DFT results

At the r2SCAN meta-GGA level, CaIn (Pm-3m) shows an average volume per atom of 28.3 Å^3/atom.

According to r2SCAN meta-GGA, CaSc₂Cu₉ (R-3m, #166) has an average volume per atom of 14.7 Å^3/atom.

At the r²SCAN+rVV10 level, Ta3Te2 (I4/mmm) shows an average volume per atom of 22.3 Å^3/atom.

According to r²SCAN+rVV10, Ag3Hg2In3Se8 (P-4) has an average volume per atom of 27.9 Å^3/atom.

According to r2SCAN meta-GGA, Ti₈C₃N₂ (C2/m, #12) has an average volume per atom of 12.0 Å^3/atom.

According to r²SCAN+rVV10, Ta₂Te₃ (P6₃/mmc, #194) (non-spin-polarized) has an average volume per atom of 24.8 Å^3/atom. In experiments on Ta2Te3 (C2/m), the volume is 25.83 Å³/atom (diffraction).

According to r2SCAN meta-GGA, TiTa₆W₅ (Immm, #71) has an average volume per atom of 16.9 Å^3/atom.

At the r²SCAN+rVV10 level, monoclinic yttrium sesquioxide shows an average volume per atom of 13.6 Å^3/atom. Measurements on Y2O3 (Ia-3) find a volume of 14.87 Å³/atom (diffraction).

At the r²SCAN+rVV10 level, olivine-type magnesium thioaluminate shows an average volume per atom of 18.9 Å^3/atom. Experimentally, it has a volume of 19.10 Å³/atom (diffraction).

According to HSEsol, ordered Ba₂Zr₀.₁₂₅Ti₀.₈₇₅Se₄ (Cm, #8) has an average volume per atom of 30.7 Å^3/atom.

At the r2SCAN meta-GGA level, BaAs2P (C2/m) shows an average volume per atom of 27.2 Å^3/atom.

At the r²SCAN+rVV10 level, Mn₇InN₂ (P4/mmm, #123) shows an average volume per atom of 12.8 Å^3/atom.

According to r2SCAN meta-GGA, lithium metavanadate (R-3, #148) has an average volume per atom of 9.7 Å^3/atom.

At the r²SCAN+rVV10 level, TiMoTc (Cmcm, #63) shows an average volume per atom of 15.0 Å^3/atom.

According to HSE06 hybrid DFT, ordered CdGe₀.₅Si₀.₅As₂ (I-4, #82) has an average volume per atom of 24.6 Å^3/atom.

According to r²SCAN+rVV10, Fe₆CoGe (R-3m, #166) has an average volume per atom of 11.7 Å^3/atom.

At the r2SCAN meta-GGA level, half-Heusler HfIrSb shows an average volume per atom of 20.8 Å^3/atom.

According to r2SCAN meta-GGA, L21 Co₂TiAl has an average volume per atom of 12.3 Å^3/atom.

At the GGA-PBEsol level, Nb₃₆Ga₁₇C₁₈As (P-6m2, #187) shows an average volume per atom of 14.2 Å^3/atom.

At the r²SCAN+rVV10 level, Y₂Zr₃Ge₄ (P2₁/c, #14) shows an average volume per atom of 20.8 Å^3/atom.

According to HSE06 hybrid DFT, Zn₂TaN₃ (Cmc2₁, #36) (non-spin-polarized) has an average volume per atom of 12.7 Å^3/atom.

At the r2SCAN meta-GGA level, Mn₃MoS₆ (P-1, #2) shows an average volume per atom of 18.1 Å^3/atom.

According to r2SCAN meta-GGA, monoclinic nickel diphosphide has an average volume per atom of 14.7 Å^3/atom. As measured, it has a volume of 14.59 Å³/atom (diffraction).

According to r²SCAN+rVV10, C₅H₄O₂N₄ (P-1, #2) has an average volume per atom of 10.4 Å^3/atom. In experiments on it, the volume is 11.40 Å³/atom (295 K, diffraction).

According to r2SCAN meta-GGA, ScNiSn (Pnma) has an average volume per atom of 18.0 Å^3/atom. In experiments on ScNiSn (Pnma), the volume is 18.03 Å³/atom (diffraction).

According to r²SCAN+rVV10, Au₂TiAl (Fm-3m, #225) has an average volume per atom of 16.3 Å^3/atom.

According to r²SCAN+rVV10, wurtzite cadmium(II) selenide has an average volume per atom of 28.4 Å^3/atom. In experiments on it, the volume is 28.05 Å³/atom (diffraction).

According to r²SCAN+rVV10, Ag2ZnSnTeSe3 (Cm) has an average volume per atom of 27.2 Å^3/atom.

According to HSEsol, Sr₈Hg₈OS₁₅ (P1, #1) has an average volume per atom of 26.6 Å^3/atom.

According to GGA-PBEsol, In2GeTe (I-42d) has an average volume per atom of 32.3 Å^3/atom.

At the r2SCAN meta-GGA level, TiV3C2 (Cm) (no spin) shows an average volume per atom of 11.3 Å^3/atom.

According to r²SCAN+rVV10, Ga₂AlAsTe₂Se (Cm, #8) has an average volume per atom of 26.8 Å^3/atom.